Calculated properties

According to HSE06 hybrid DFT, Li1 Lu1 Ni1 Sn1 [F-43m, cubic] has a computed largest energy gap near the Fermi level of 0.531 eV and a computed HOMO-LUMO gap of 0.531 eV.
At the r²SCAN+rVV10 level, Al3 N4 Sc1 [Amm2, orthorhombic] shows a computed largest energy gap near the Fermi level of 3.373 eV and a computed HOMO-LUMO gap of 3.373 eV.
At the HSE06 hybrid DFT level, a neutral H interstitial in InGa5Al2N8 [C222] (32-atom cell) shows a computed largest energy gap near the Fermi level of 2.907 eV and a computed HOMO-LUMO gap of 0.000 eV.
According to DD-RSH-CAM, Cl substituting for F in K3SeO4F [I4/mcm] (1 in 4) has a computed largest energy gap near the Fermi level of 9.072 eV and a computed HOMO-LUMO gap of 9.072 eV.
When undoped GaN (hexagonal, P63mc) is measured, the band gap is 3.5 eV (0 K). At the HSE06 hybrid DFT level, Ni substituting for Ga in wurtzite GaN [P63mc] (1 in 18) shows a computed largest energy gap near the Fermi level of 2.222 eV, a computed HOMO-LUMO gap of 2.222 eV, a total spin moment per cell of 3 μ_B and a largest local magnetic moment (spin contribution) of 1.887 μ_B.
Measurements on SnS2 (P-3m1) find a band gap of 2.21 eV (single crystal, grown by chemical vapor transport). At the LDA+SOC level, Re substituting for Sn in 2H-SnS2 [P-3m1] (1 in 9) (remark: doubtful) shows a computed largest energy gap near the Fermi level of 0.745 eV.
Measurements on CuSiO3 (dehydrated dioptase, R-3) find a band gap of 3.52 eV (powder, 300 K, UV-VIS reflectance). According to M05, CuSiO₃ (copper(II) metasilicate) [Pmma, orthorhombic] (remark: not the ground state; doubtful) has a computed largest energy gap near the Fermi level of 4.191 eV.
According to HSE06 hybrid DFT, neutral Va_B in B2 Ba2 Mg1 S6 [C2/m, monoclinic] (33-atom host supercell) has a computed largest energy gap near the Fermi level of 1.967 eV, a computed HOMO-LUMO gap of 0.822 eV, a total spin moment per cell of 1 μ_B and a largest local magnetic moment (spin contribution) of 0.208 μ_B.
Experiment gives PtS (P42/mmc) an optical gap of 0.8 eV (298 K). At the DSH level, PtS (platinous sulfide) [P4₂/m, tetragonal] shows a computed largest energy gap near the Fermi level of 1.219 eV and a computed HOMO-LUMO gap of 1.219 eV.
At the HSE06 hybrid DFT level, neutral Va_Hg in Cs1 Hg1 Rb1 Te1 [F-43m, cubic] (32-atom host supercell) shows a computed largest energy gap near the Fermi level of 2.472 eV and a computed HOMO-LUMO gap of 2.472 eV.
According to PBEsol+SOC, Ge2 Nb1 O8 Y1 [I-4m2, tetragonal] has a computed largest energy gap near the Fermi level of 2.930 eV and a computed HOMO-LUMO gap of 2.930 eV.
At the vdW-DF-cx level, Ga5AlAs3Sb3 [Cm] shows a computed largest energy gap near the Fermi level of 0.270 eV and a computed HOMO-LUMO gap of 0.270 eV.
According to r2SCAN meta-GGA, Ge substituting for Co in a sheet of CoAlCl6 (1 in 4) (remark: doubtful: the cells may be in different spin or electronic states, so their differences needn't come from the stated change) has a computed largest energy gap near the Fermi level of 0.912 eV and a computed HOMO-LUMO gap of 0.000 eV.
In experiments on undoped Cd2P3I (C2/c), the band gap is 1.74 eV (powder). According to BEEF-vdW, Br substituting for I in Cd2P3I [C2/c] (1 in 6) has a computed largest energy gap near the Fermi level of 1.056 eV and a computed HOMO-LUMO gap of 1.056 eV.
Measurements on undoped MoO3 (Pnma) find an optical gap of 3.05 eV. At the DFT (PBEsol) level, Zn substituting for Mo (site 2 of 2) in β′-MoO3 [P21/c] (1 in 8) (remark: doubtful) shows a computed largest energy gap near the Fermi level of 0.342 eV.
Experiment gives undoped ZrO2 (monoclinic, P21/c) a band gap of 5.83 eV (direct). At the DFT (PBEsol) level, Sb substituting for Zr in monoclinic ZrO2 [P21/c] (1 in 16) shows a computed largest energy gap near the Fermi level of 1.791 eV and a computed HOMO-LUMO gap of 0.164 eV.